In experiments on unstrained SrZrO3 (Pnma), the volume is 13.79 Å³/atom (diffraction). According to rev-vdW-DF2, orthorhombic perovskite strontium zirconate (Pnma) (uniaxial strain ε = +0.75% along [010]) has a V/N of 14.2 A^3/atom.
According to PBE+D3(BJ), K4PbCTe (No. 160) has a V/N of 40.2 A^3/atom.
According to r2SCAN meta-GGA, MgCd$_{2}$HgTe$_{4}$ (Cm) has a V/N of 35.0 A^3/atom.
At the SevenNet-l3i5 (machine-learned potential) level, GeTiO$_{4}$ (P$\bar{4}$m2) shows a V/N of 10.4 A^3/atom.
According to DFT (PBE), Al$_{4}$HfZrC$_{5}$ (R3m) has a V/N of 12.0 A^3/atom.
At the SevenNet-l3i5 (machine-learned potential) level, W$_{4}$TiN$_{5}$ (I4/m) (3 GPa) shows a V/N of 10.2 A^3/atom.
According to SevenNet-0+D3(BJ) (machine-learned potential), Li$_{6}$LaYP$_{4}$ (P2/m) has a V/N of 16.1 A^3/atom.
Experimentally, LiAlO2 (P41212) has a volume of 10.52 Å³/atom (diffraction). According to DFT-LDA, α-LiAlO2 (R-3m) has a V/N of 7.8 A^3/atom.
According to DFT (PBEsol), Ga$_{5}$AlP$_{3}$As$_{3}$ (Pmm2) (uniaxial strain ε = -1% along [001]) has a V/N of 21.3 A^3/atom.
According to PET-OMat-S+D3(BJ) (machine-learned potential), InGaP$_{2}$ (Pmc2$_{1}$) has a V/N of 22.8 A^3/atom.
According to r2SCAN meta-GGA, Zn$_{2}$SnSiO$_{6}$ (R3) (+2% biaxial strain parallel to (11$\bar{2}$0)) has a V/N of 10.1 A^3/atom.
At the DFT (PBEsol) level, BaCaTiSnO$_{6}$ (I$\bar{4}$) shows a V/N of 12.6 A^3/atom.
At the r2SCAN meta-GGA level, HfZrN$_{2}$ (P$\bar{6}$m2) (uniaxial strain ε = -1% along [0001]) shows a V/N of 11.7 A^3/atom.
Measurements on InI (Cmcm) find a volume of 37.20 Å³/atom (diffraction). According to rev-vdW-DF2, InI (indium(I) iodide) (Cmcm) has a V/N of 37.0 A^3/atom.
At the MACE-MPA-0 (machine-learned potential) level, Ba2ZrTaO6 (P4/mmm) shows a V/N of 14.8 A^3/atom.
At the revTPSS level, Ni$_{4}$SiGe$_{3}$ (Pm) shows a V/N of 12.4 A^3/atom.
In experiments on Al (Fm-3m), the volume is 16.41 Å³/atom (diffraction). According to r2SCAN meta-GGA, face-centered cubic aluminum has a V/N of 15.9 A^3/atom.
According to DFT (PBEsol), ScVMo$_{2}$ (P2/m) has a V/N of 15.7 A^3/atom.
At the GFN1-xTB (tight binding) level, AlB$_{5}$N$_{6}$ (Amm2) (remark: doubtful: it relaxed to a cell whose proportions differ from the given one's by over 8%) shows a V/N of 10.9 A^3/atom.
Experimentally, unstrained SiO2 (C2/c) has a volume of 11.45 Å³/atom (diffraction). At the DFT (PBEsol) level, coesite (silica) (C2/c) (-3% biaxial strain parallel to (001)) shows a V/N of 11.1 A^3/atom.
According to DFT (PBEsol), MgNi$_{2}$O$_{3}$ (P$\bar{3}$m1) (-3% biaxial strain parallel to (0001)) has a V/N of 8.8 A^3/atom.
At the GFN1-xTB (tight binding) level, GeSi$_{3}$ (R3m) shows a V/N of 22.5 A^3/atom.
According to PET-MAD-S 1.6 (machine-learned potential), Ta$_{2}$Nb$_{2}$CN$_{3}$ (Cm) (uniaxial strain ε = -1.5% along [100]) has a V/N of 10.9 A^3/atom.
According to PET-OMat-S (machine-learned potential), GaCrP (P$\bar{6}$2m) has a V/N of 13.2 A^3/atom.
According to DFT (PBE), Ga$_{2}$AlN$_{3}$ (I$\bar{4}$m2) has a V/N of 11.4 A^3/atom.
According to MACE-MPA-0 (machine-learned potential), Mo6FeSe8 (R-3) has a V/N of 20.5 A^3/atom.
According to CHGNet 0.3.0 (machine-learned potential), Mo$_{6}$SbS$_{8}$ (R$\bar{3}$) (+3% biaxial strain parallel to (0001)) has a V/N of 19.7 A^3/atom.
At the r2SCAN meta-GGA level, RuPdNi$_{2}$Ge$_{4}$ (Pm) shows a V/N of 14.4 A^3/atom.
At the DFT (PBE) level, TaTiIr$_{4}$ (F$\bar{4}$3m) shows a V/N of 16.0 A^3/atom.
At the SevenNet-0 (machine-learned potential) level, PbCaHf2O6 (Pmm2) shows a V/N of 14.3 A^3/atom.
At the DFT (PBEsol) level, Ag$_{5}$CuSn$_{2}$ (Pm) (uniaxial strain ε = -2% along [010]) shows a V/N of 17.4 A^3/atom.
According to DFT (PBEsol), Zn$_{3}$S$_{2}$Se (I$\bar{4}$m2) (-1.5% biaxial strain parallel to (001)) has a V/N of 19.9 A^3/atom.